Computed values

Q: What does HSE give for In2Si2O7 [C2/m] (+1.6% uniaxial strain along [001])?
A: The calculated bandgap is 4.74 eV.

Q: What does LDA give for BaIn4Sb2 [C2/m] (+1.5% shear strain between [001] and [010])?
A: The calculated bandgap is 0.00 eV.

Q: What does HSE give for RuPt6Ag3 [P3m1, trigonal]?
A: The D(E) averaged from about 0.2 eV below to about 0.2 eV above E_F is 0.639 states/eV per atom.

Task: estimate the r²SCAN result for Ca3Au2AgTl3 [P-62m, hexagonal] (+1.5% isotropic strain within the (0001) plane) (remark: doubtful).
Answer: D(E) averaged from about 0.2 eV below to about 0.2 eV above E_F 0.520 states/eV per atom and energy difference ΔE with respect to the unstrained lattice 3.109 meV atom⁻¹

Q: What does HSE give for MoIrRu3Ni3 [P-4m2, tetragonal] (in the MoIrCo3Ni3 lattice)?
A: The calculated bandgap is 0.00 eV.

Q: What does SCAN give for BeHgSi2As4 [I-4, tetragonal]?
A: The directionally averaged hole effective mass (harmonic mean) is 0.183 m_e.

Q: What does optB88-vdW give for Ti3SiC [Cmcm, orthorhombic] (remark: doubtful: it includes the strain energy of another functional's geometry)?
A: The E_f is -0.83 eV atom⁻¹.

Q: What does GGA-PBEsol give for CrPt2 [Cm, monoclinic] (remark: doubtful)?
A: The mass density is 17.23 g/cm³, the average distance from each atom to its closest neighbor is 2.614 Å, the unit cell dimension a is 10.01 Å, the length of lattice vector b is 2.767 Å, the unit-cell parameter c is 6.383 Å and the lattice parameter β (conventional cell) is 105.4 deg.

Q: What does r²SCAN give for CdSbSe2Cl [C2/m, monoclinic] (in the CdSbS2Cl lattice)?
A: The polycrystalline shear modulus in the Voigt-Reuss-Hill approximation is 21.56 GPa, the Hill-averaged Young's modulus is 57.00 GPa, the polycrystalline Poisson's ratio ν (Hill average) is 0.322, the polycrystalline longitudinal sound velocity is 3.747 km/s and the polycrystalline shear wave velocity is 1.921 km/s.

As measured, PtMn (P4/mmm) has an ordered moment of 4.3 μB (powder, for Mn, 295 K, neutron diffraction).
Task: estimate the HSE result for PtMn [P4/mmm].
Answer: max. atomic spin moment m_s 4.188 μB

Task: estimate the TASK result for In2Sb4O8BrCl [I4/mmm, tetragonal].
Answer: calculated bandgap 2.07 eV

Task: estimate the MS-PBEl result for SrCu3Al2 [P6/mmm, hexagonal].
Answer: E_f -0.20 eV atom⁻¹

Task: estimate the GGA-PBEsol result for InGaAl3P5 [R3m, rhombohedral].
Answer: volume per atom 21.3 Å3/atom

Task: estimate the GGA-PBEsol result for Sr2AuZn [P2_1/m, monoclinic] (-1.5% isotropic strain within the (001) plane).
Answer: D(E) averaged from about 0.2 eV below to about 0.2 eV above E_F 0.644 states/eV per atom, energy difference ΔE with respect to the unstrained lattice 1.808 meV atom⁻¹ and direction-averaged in-plane stress σ_ip (positive for tension) -0.692 GPa

Task: estimate the GGA-PBEsol result for Ba2AuN [R-3m, rhombohedral].
Answer: E_f -0.58 eV atom⁻¹

Q: What does vdW-DF-cx give for ScOI [Pmmn]?
A: The electron effective mass is 1.33 m_e.

Q: What does PET-OMat-S (machine-learned potential) give for MoCu3Te4 [P-43m, cubic]?
A: The volume per atom is 25.9 Å3/atom.

Q: What does GW (G₀W₀@r2SCAN) give for Zn3P2O8 [P-1] (-2.25% uniaxial strain along [010]) (remark: doubtful: the pseudopotential, basis or grid may have caused an error)?
A: The calculated bandgap is 6.12 eV.

Q: What does evGW@r2SCAN give for wolframite-type indium niobate?
A: The threshold energy for strong absorption (10 per micrometer) is 5.796 eV, the 589 nm reflectivity is 12.54 %, the real part of the complex refractive index at 589 nm is 2.096, the extinction coefficient κ (λ = 589 nm) is 0.000, the real part of the complex refractive index at 193 nm is 3.200 and the extinction coefficient κ (λ = 193 nm) is 0.799.

Task: estimate the PBEsol+D3(BJ) result for C15 UIr2.
Answer: magnetic moment 0.31 μB per atom

Q: What does r2SCAN+rVV10 give for YLu5Ru4Ni2 [I4/mmm, tetragonal]?
A: The E_f is -0.48 eV atom⁻¹.

Q: What does r²SCAN give for Sc5Ag4Al [P4/mmm, tetragonal]?
A: The D(E) averaged from about 0.2 eV below to about 0.2 eV above E_F is 0.666 states/eV per atom, the polycrystalline shear modulus in the Voigt-Reuss-Hill approximation is 36.35 GPa, the Hill-averaged Young's modulus is 95.75 GPa, the second-order elastic constant C11 is 113.5 GPa, the second-order elastic constant C12 is 71.27 GPa and the second-order elastic constant C13 is 75.30 GPa.

Q: What does SevenNet-l3i5 (machine-learned potential) give for ScPdGa [P-6m2, hexagonal]?
A: The E_f is -0.84 eV atom⁻¹.

Q: What does HSE give for ScSF [P4/nmm, tetragonal]?
A: The mass density is 3.885 g/cm³, the average distance from each atom to its closest neighbor is 2.423 Å, the unit cell dimension a is 3.535 Å, the unit-cell parameter c is 6.566 Å and the mean Sc-site bond distance (CN = 4) is 2.306 Å.

Task: estimate the EAM (force field) result for Pd2AuMg [P42/mmc] (+1.5% uniaxial strain along [110], other dimensions held).
Answer: energy difference ΔE with respect to the unstrained lattice 2.240 meV atom⁻¹ and uniaxial tensile stress (negative in compression) 2.751 GPa

Q: What does GGA-PBEsol give for Ba3RhC3N3 [P6_3/m, hexagonal] (-0.8% strain applied along the [11-20] axis)?
A: The calculated minimum direct band gap is 1.153 eV.

Task: estimate the r²SCAN result for Cd4Mg6TeS3Se6 [Pm].
Answer: calculated minimum direct band gap 1.765 eV

Task: estimate the PBEsol+SOC result for Cr4N3 [I4/mmm] (remark: doubtful).
Answer: D(E) averaged from about 0.2 eV below to about 0.2 eV above E_F 0.856 states/eV per atom, max. atomic spin moment m_s 2.325 μB and maximum absolute site-resolved orbital moment m_orb 0.036 μB

Task: estimate the DD-PBE0 result for C16H8N2 [P-1, triclinic] (under 4 GPa pressure).
Answer: calculated bandgap 2.43 eV

Q: What does r2SCAN0 give for germane (GeH4) [I-43m, cubic]?
A: The calculated minimum direct band gap is 8.592 eV and the 50th-percentile optical transition energy is 10.31 eV.

Q: What does HSE06+D3 give for ordered BCl0.5Br2.5 [Pm, monoclinic]?
A: The calculated minimum direct band gap is 5.358 eV.

Q: What does mBEEF give for Pt2Pd3Si4 [P3m1, trigonal]?
A: The D(E) averaged from about 0.2 eV below to about 0.2 eV above E_F is 0.377 states/eV per atom.